Calculated properties

We ran PBE on monoclinic HfTiGe2Si2 [C2, no. 5] and found that its D(E) averaged from about 0.2 eV below to about 0.2 eV above EF is 0.338 states/eV per atom.
We ran PBE+D3(BJ) on rhombohedral zinc silicon nitride (ZnSiN2) [R3m, no. 160] (biaxial ε∥ = -0.8%, (0001) plane) and found that its lowest q = 0 optical phonon frequency ν_opt (minus sign if imaginary) is 162.3 cm^-1.
When tetragonal GeSiC2 [P-4m2, no. 115] is calculated with r²SCAN+SOC, the calculated band gap Eg is 1.78 eV.
We ran PBEsol on orthorhombic In5AlSb2As4 [Pmm2, no. 25] and found that its V/N is 29.3 Å^3/atom.
When a sheet of HfS2 is calculated with r²SCAN, the ionization potential is 6.73 eV.
When monoclinic GeSi2 [Cm, no. 8] (uniaxially strained by +1.5% along [001]) is calculated with HSE06, the calculated lowest direct band-gap energy E_dir is 1.122 eV.
When cubic copper vanadium selenide (Cu3VSe4) [P-43m, no. 215] is calculated with PBEsol, the lowest q = 0 optical phonon frequency ν_opt (minus sign if imaginary) is 73.35 cm^-1.
When orthorhombic NbWO4 [Cmmm, no. 65] is calculated with LDA (remark: doubtful: it includes the strain energy of another functional's geometry), the enthalpy of formation is -2.58 eV per atom.
When hexagonal Mg5In [P-62m, no. 189] (biaxial ε∥ = +1.6%, (0001) plane) is calculated with PBEsol, the calculated band gap Eg is 0.00 eV.
When low quartz (silica) (uniaxially strained by +3% along [0001]) is calculated with PBE, the E_strained − E_unstrained is 2.836 meV per atom and the uniaxial stress (tension positive) is 2.583 GPa.
When α2-trititanium aluminide is calculated with PET-MAD-S 1.6 (machine-learned potential), the lowest q = 0 optical phonon frequency ν_opt (minus sign if imaginary) is 138.9 cm^-1.
Experiment gives unstrained MnB2 (AlB2 type, P6/mmm) a saturation moment per atom of 0.0833 μB (bulk magnetic measurements). We ran r²SCAN on hexagonal manganese diboride (MnB2) [P6/mmm, no. 191] (biaxial ε∥ = -2.4%, (11-20) plane) (remark: not the ground state) and found that its net magnetization is 0.87 Bohr magnetons per atom.
When monoclinic SnGeSi10 [Cm, no. 8] is calculated with GFN1-xTB (tight binding), the V/N is 22.8 Å^3/atom.
When Fe2Co [R32] (-2.25% biaxial strain in the (0001) plane, other dimensions held) is calculated with SCAN, the calculated band gap Eg is 0.00 eV.
Measurements on SnS (α, orthorhombic) find a smallest direct gap of 1.3 eV. We ran HSE06@PBE on β-tin monosulfide and found that its calculated lowest direct band-gap energy E_dir is 1.102 eV.
We ran r²SCAN on cubic manganese selenide (MnSe) [Fm-3m, no. 225] (remark: not the ground state; without LO-TO splitting) and found that its maximum zone-center phonon frequency (no LO-TO splitting) is 132 cm^-1.
When orthorhombic Sn8SiC [Imm2, no. 44] is calculated with LDA, the lowest q = 0 optical phonon frequency ν_opt (minus sign if imaginary) is 34.66 cm^-1.
We ran PET-OMAD-S (machine-learned potential) on HfZrO4 [Pmmn] (-0.75% biaxial strain in the (001) plane) and found that its E_strained − E_unstrained is 2.154 meV per atom and its mean biaxial stress (tension positive) is -4.244 GPa.
We ran PBEsol on monoclinic LiScVS4 [P2/m, no. 10] and found that its enthalpy of formation is -1.31 eV per atom.
When In4AsN3 [P-43m] (+2.25% uniaxial strain along [111], other dimensions held) is calculated with r²SCANh (remark: doubtful: the k-mesh, or the interpolation on it, may be too coarse), the calculated lowest direct band-gap energy E_dir is 0.252 eV.
We ran MACE-MPA-0 (machine-learned potential) on orthorhombic chromium tantalate (CrTaO4) [Cmmm, no. 65] (biaxial ε∥ = -3%, (001) plane) (remark: without LO-TO splitting) and found that its maximum zone-center phonon frequency (no LO-TO splitting) is 864 cm^-1.
We ran EAM (force field) on FePd [Pm-3m] (remark: not the ground state) and found that its V/N is 13.1 Å^3/atom.
We ran rev-vdW-DF2 on CdSnO2 [P21/m] and found that its V/N is 17.4 Å^3/atom.
When CaSnPb2 [P4/mmm] is calculated with PBEsol+D3(BJ) (remark: doubtful: it includes the strain energy of another functional's geometry), the enthalpy of formation is -0.43 eV per atom.
When trigonal InAlNSb [P3m1, no. 156] is calculated with PBE, the lowest q = 0 optical phonon frequency ν_opt (minus sign if imaginary) is 60.41 cm^-1.
Experimentally, Ba3MgNb2O9 (P-3m1) at ambient pressure has a volume of 13.65 Å³/atom (diffraction). We ran r²SCAN on Ba3MgNb2O9 [P-3m1] (at 5 GPa) and found that its V/N is 13.3 Å^3/atom.
We ran PBEsol on CaCl2-type calcium bromide (biaxial ε∥ = -2.4%, (100) plane) and found that its maximum distance from Ca to its first-shell neighbors is 2.885 angstrom and its strain component in the direction normal to (100) is 2.720 %.
When InGaTe2 [I222] (+0.8% biaxial strain in the (001) plane) is calculated with PBE, the maximum distance from Te to its first-shell neighbors is 2.855 angstrom and the strain component in the direction normal to (001) is -0.689 %.
Experimentally, HfPd3 (P63/mmc) has a formation enthalpy of -354 kJ/mol, or -0.917 eV per atom. When D024 HfPd3 [P63/mmc] is calculated with PET-OMat-S (machine-learned potential), the enthalpy of formation is -0.87 eV per atom.
Measurements on Li2SrNb2O7 (I4/mmm) find a volume of 11.76 Å³/atom (diffraction). We ran PBE on Ruddlesden–Popper Li2SrNb2O7 [I4/mmm, no. 139] and found that its V/N is 12.3 Å^3/atom.
We ran PET-OMat-S (machine-learned potential) on hexagonal SnGe3Cl8 [P-6m2, no. 187] (remark: doubtful: it includes the strain energy of another functional's geometry) and found that its enthalpy of formation is -0.88 eV per atom.
When AsGaAlP3 [Imm2] is calculated with PBE, the enthalpy of formation is -0.12 eV per atom.